Simulation summary

Q: What does PBEsol+SOC give for a (0001)-oriented A7 Sb surface (slab thickness = 18.4 Å) (remark: doubtful: the k-mesh, or the interpolation on it, may be too coarse)?
A: The work function is 4.29 eV.
When Sb (rhombohedral, R-3m) is measured, the work function is 4.6 eV.

Q: What does GGA-PBE give for a freestanding sheet of YF?
A: The work function is 3.02 eV.

Q: What does GGA-PBEsol give for a (001)-oriented Fe surface in Fm-3m, no. 225 (slab thickness = 8.5 Å) (remark: doubtful)?
A: The work function is 5.02 eV.
When Fe (Im-3m) is measured, the work function is 4.67 eV ((001) face).

Task: estimate the PBE+D3(BJ) result for the (100) surface of LiMgAs in P4/nmm (11.8 Å film).
Answer: work function 3.63 eV

Q: What does GGA-PBE give for a (001)-oriented Zr2Au surface in I4/mmm, no. 139 (slab thickness = 17.1 Å)?
A: The work function is 4.08 eV.

Q: What does TPSS give for a neutral In vacancy (VIn) in a sheet of ordered In0.5Ga0.5Se (periodic cell with 32 atoms) (remark: doubtful)?
A: The work function is 5.92 eV.

Task: estimate the GGA-PBE result for a (010)-oriented PtZrSi surface in Pnma, no. 62 (slab thickness = 7.8 Å).
Answer: work function 4.39 eV

Task: estimate the GGA-PBEsol result for a (010)-oriented orthorhombic PdS2 surface (slab thickness = 11.2 Å) (remark: doubtful).
Answer: work function 4.80 eV

Q: What does PBE+D3(BJ) give for a freestanding sheet of ordered Hf0.75Ti0.25Se2 in C2/m, no. 12 (N = 2 layers)?
A: The work function is 5.27 eV.

Task: estimate the WC result for a (010)-cut slab of NiPdGeSi (around 12 Å in thickness, indices relative to the ordered structure's axes, outermost Ge exchanged for Pt).
Answer: work function 5.04 eV

Q: What does r²SCAN give for a (010)-oriented Zr2HfN3 surface in Pmmn, no. 59 (slab thickness = 6.9 Å)?
A: The work function is 2.00 eV.

Task: estimate the GGA-PBEsol result for a (100)-oriented PdRuGeSi surface in P21, no. 4 (slab thickness = 9.6 Å).
Answer: work function 4.42 eV